DFT results

At the PBEsol level, a silicon atom occupying a lead lattice site (SiPb) in PbAu2P2 (space group Cmcm) (1 in 6) shows a density of states within about 0.4 eV of the Fermi level of 0.304 states/eV per atom. At the PBEsol level, zinc blende AlP (space group F-43m) shows an energy of formation of -0.57 eV/atom. Experiment gives it a formation enthalpy of -39.8 kcal/mol (298 K). According to PBEsol, Zn substituting for Fe in Heusler MnFe2Al (space group Fm-3m) (1 in 16) (remark: not the ground state) has a lattice constant a of 5.622 Å, a mean distance from the doped site to its 8 nearest neighbours of 2.470 Å and a change in volume per atom of 1.171 %. According to PBE, a MnTe2(001) slab (space group Pa-3) (13.4 Å film) has a net moment of 1.08 μB/atom. According to MACE-MPA-0 (machine-learned potential), the neutral aluminum vacancy (VAl) (site 2 of 3) in Al3InZn2O8 (space group Cm) (28-atom cell, from the pure elements) has a defect formation energy of 10.82 eV. According to LDA, an alpha-SnS(010) slab (8.1 Å film) has a surface energy of 0.57 J/m2. According to PBE+U, the (010) surface of CrF2 (space group P21/c) (9.3 Å film) has an ionization energy of 5.40 eV. According to PET-OMat-S (machine-learned potential), ThSi2-type BaGe2 (space group I41/amd) has a volume of 28.7 Å³/atom. Measurements on it find a volume of 27.93 Å³/atom (diffraction).